Al2PSb (P4/mmm) was studied in PBEsol, where its average volume per atom equals 19.8 Å³/atom.
Within PBE, Li2Be2CTe (P4mm) (pressurized to 10 GPa) is found to have an average volume per atom of 11.4 Å³/atom.
Within PBEsol, YTaO4 (P21) (-2% biaxial strain in the (001) plane) is found to have an average volume per atom of 11.5 Å³/atom. As measured, unstrained YTaO4 (P2/c) has a volume of 12.22 Å³/atom (diffraction).
Ba2SnPbO6 (P4/mmm) (at 4 GPa) was studied in BLYP, where its average volume per atom equals 16.1 Å³/atom.
Within GFN1-xTB (tight binding), Ga4AlP2As3 (R3m) ((0001) in-plane biaxial strain of -1.5%) is found to have an average volume per atom of 22.4 Å³/atom.
Ge7C (P3m1) was studied in SevenNet-0 (machine-learned potential) (remark: doubtful: it relaxed to a cell whose proportions differ from the given one's by over 8%), where its average volume per atom equals 20.1 Å³/atom.
Within CHGNet 0.3.0 (machine-learned potential), ZnCdGa4O8 (F-43m) is found to have an average volume per atom of 11.4 Å³/atom.
CuAu-ordered GaAs0.5Sb0.5 (P-4m2) ((001) in-plane biaxial strain of +3%) was studied in PBEsol, where its average volume per atom equals 26.5 Å³/atom.
RuCoZr2Si8 (P2/m) (pressurized to 2.5 GPa) was studied in PET-OMat-S (machine-learned potential), where its average volume per atom equals 16.0 Å³/atom.
Within r2SCAN, TaZr3C2Ge2 (Cmm2) is found to have an average volume per atom of 20.3 Å³/atom.
Ti4VC2N3 (R3m) was studied in LDA, where its average volume per atom equals 9.2 Å³/atom.
Within PBEsol, zinc-blende GaAs (F-43m) (+2% biaxial strain in the (110) plane) is found to have an average volume per atom of 23.4 Å³/atom. When unstrained GaAs (F-43m) is measured, the volume is 22.59 Å³/atom (diffraction).